DFT results

| Crystal | Symmetry | System | observed | Method | Remark | Vacuum work function [eV] |
|---|---|---|---|---|---|---|
| Ag | Fm-3m | (001) surface, 6.2 Å film | work function = 4.64 eV (fcc, single crystal, (001) face) | LDA | - | 4.73 |
| PtNiSi2 | Pmc21 | (010) surface, 5.8 Å film | - | PBE | - | 4.84 |
| Na6ZnGe2 (sodium zinc germanide) | C2/m, #12 | (010) slab, 10.4 Å thick film | - | r2SCAN | doubtful | 3.12 |
| AuAg3 intermetallic | - | (0001)-cut slab, approximately 10 Å thick | - | PBE | - | 4.56 |
| TiNiSi2 (titanium nickel silicide) | Pmn21, #31 | (100) slab, 3.8 Å thick film | - | r2SCAN+rVV10 | - | 4.60 |
| AuCd-type MoIr(100) surface | - | 6.7 Å thick film | - | PBE | - | 4.90 |
| TiTaRu2 intermetallic | Fm-3m, #225 | (110) slab, 6.6 Å thick film | - | PBE | - | 4.53 |
| MoSe2 (molybdenum selenide) | - | phosphorus at the selenium position (P_Se) in a sheet, with 12.5% phosphorus | - | PBEsol | - | 5.40 |
| Ta3Ga2 intermetallic | P4/mbm, #127 | (100) slab, 3.4 Å thick film | - | PBEsol | - | 4.50 |
| WAl12 intermetallic | Im-3, #204 | (001) slab, 11.4 Å thick film | - | PBE | - | 4.05 |
| B1 TaC(001) surface | - | 13.4 Å thick film | work function = 4.3 eV ((001) face, experiment quoted from Aizawa) | RPBE | - | 3.49 |
| MoSTe | - | bismuth at the tellurium position (Bi_Te) in a sheet, 1 out of 12 | - | r2SCAN | doubtful | 5.95 |
| Mg3Zn2O5 (magnesium zinc oxide) | C2/m, #12 | (100) slab, 4.3 Å thick film | - | r2SCAN | - | 5.26 |
| YIn3 intermetallic | - | (111)-cut slab, approximately 11 Å thick | - | PBEsol | - | 4.01 |
| MoP | - | (10-10) film, about 8 Å thick, with C for the outermost P | - | PBE | - | 4.20 |
| W2MoSi6 | C222 | (001) surface, 19.9 Å film | - | r2SCAN | - | 4.23 |